TaMoSSe$_3$ (space group P3m1, trigonal) / TASK / theoretical band gap E$_g$: 0.0 eV
Ba$_2$Au$_3$Si (space group Pmm2, orthorhombic) / PBEsol (remark: without LO-TO splitting) / highest Γ-point phonon frequency: 318 1/cm
AgCu$_2$PS$_4$ (space group I$\bar{4}$2m, tetragonal) / r2SCAN (remark: without LO-TO splitting) / highest Γ-point phonon frequency: 476 1/cm
paramontroseite VO$_2$ (space group Pnma, orthorhombic) / HSE12s / net magnetic moment μ: 0.3 μB per atom
MgAgZn4Al6 (space group C2/m) / PBEsol / compression modulus: 81 GPa
TaAsP (space group P4/nmm, tetragonal) / PBEsol / bulk resistivity at room temperature: 33 μΩ-cm
Sc$_3$AlSi$_2$ (space group Immm, orthorhombic) / optPBE-vdW / theoretical band gap E$_g$: 0.0 eV
Hf$_2$ZrS$_3$Se$_3$ (space group P3m1, trigonal) / HSE06+D3 / theoretical band gap E$_g$: 1.0 eV
ScNaO$_2$ (space group R$\bar{3}$m, rhombohedral) / HSE06 / theoretical band gap E$_g$: 3.3 eV
CdZnGe2Bi4 (space group I-4), -1.5% biaxial strain in the (001) plane / r2SCAN (remark: without LO-TO splitting) / highest Γ-point phonon frequency: 190 1/cm
ScAu5 (space group P-62m) / PET-OMat-S (machine-learned potential) (remark: without LO-TO splitting) / highest Γ-point phonon frequency: 179 1/cm
CaCu2C2 (space group Fddd) / HSE06 / DOS near E$_F$ (about ±0.2 eV): 0.380 states/eV per atom
Al2HfZn3 (space group P4/mmm) / MS1 / ΔE$_f$: -0.1 eV atom⁻¹
Ba4SbICl4 (space group Cm), +1% uniaxial strain along [010] / PBEsol / lowest optical phonon frequency at Γ (imaginary shown as negative): 38.20 1/cm / direction-averaged optical dielectric constant: 4.349 / long-wavelength refractive index n$_∞$ averaged over polarisation directions: 2.085
Ir2In3 (space group P-3m1) / r²SCAN+SOC / DOS near E$_F$ (about ±0.2 eV): 0.584 states/eV per atom
InAl3Sb2P2 (space group P3m1), +0.5% uniaxial strain along [1-100] / PBEsol / E(ε) − E(0): 0.175 meV per atom / uniaxial normal stress (compression negative): 0.436 GPa
zinc-blende CdS (space group F-43m), +1.5% uniaxial strain along [111] / QSGW / theoretical direct band gap: 2.591 eV [measured: unstrained CdS (sphalerite, F-43m): band gap 2.4 eV]
CdO (space group F$\bar{4}$3m, cubic), pressure: 6 GPa / PET-OMat-S (machine-learned potential) / volume: 16 Å³ per atom [measured: CdO (Fm-3m) at ambient pressure: volume 12.95 Å³/atom (diffraction)]
La$_3$Y$_3$InGa$_2$Ge$_3$ (space group C2, monoclinic), (001)-plane biaxial strain: +1.5% / r2SCAN (remark: without LO-TO splitting) / highest Γ-point phonon frequency: 177 1/cm
LuCuO$_2$ (space group R$\bar{3}$m, rhombohedral), (10$\bar{1}$0)-plane biaxial strain: -1% / PBEsol / volume: 14 Å³ per atom
SrGaB$_2$O$_6$ (space group R$\bar{3}$, rhombohedral) / PBEsol (remark: without LO-TO splitting) / highest Γ-point phonon frequency: 1223 1/cm
Sr$_5$CaSn$_2$O$_2$ (space group I4/mmm, tetragonal) / PBEsol / aggregate shear-wave velocity V$_S$: 2.897 km/s / Debye temperature (elastic): 321.9 K
ScInAl$_2$N$_4$ (space group C2/m, monoclinic), (100)-plane biaxial strain: +0.8% / PET-OMat-S (machine-learned potential) / E(ε) − E(0): 1.917 meV per atom / average in-plane stress (tensile positive): 3.702 GPa
chalcopyrite MgSiN$_2$, pressure: 5 GPa / r2SCAN / a-axis length: 4.560 Å / lattice parameter c: 7.909 Å / density: 3.248 g/cm3 / ⟨d$_{NN}$⟩: 1.821 Å / smallest first-neighbour distance of nitrogen: 1.739 Å / longest center-to-vertex distance in the N coordination polyhedron: 1.739 Å [measured: MgSiN2 (Pna21) at ambient pressure: density 3140 kg/m³ (ceramic, 300 K)]
CsLiMgO$_2$ (space group C2/m, monoclinic) / HSE06 (remark: without LO-TO splitting) / highest Γ-point phonon frequency: 574 1/cm
K$_3$TaTe$_4$ (space group I$\bar{4}$3m, cubic) / r2SCAN / ΔE$_f$: -1.0 eV atom⁻¹
Sc$_2$PdCu (space group P4/mmm, tetragonal) / optB88-vdW / lowest optical phonon frequency at Γ (imaginary shown as negative): 101.2 1/cm
K$_3$NbO$_4$ (space group Imm2, orthorhombic) / HSE06 / theoretical direct band gap: 4.243 eV
Cs$_3$TeF (space group Pm$\bar{3}$m, cubic) / HSE06 / volume: 40 Å³ per atom
ZrPt2S2Se4 (space group Cm) / optB88-vdW / effective mass of electrons: 0.39 m_e
Rb2NbF4 (space group Fmmm) / PBEsol (remark: doubtful: it relaxed to a cell whose proportions differ from the given one's by over 8%) / ΔE$_f$: -2.3 eV atom⁻¹
Mg$_2$HfZrCu$_4$ (space group P4/mmm, tetragonal) / PET-MAD-S 1.6 (machine-learned potential) / compression modulus: 98 GPa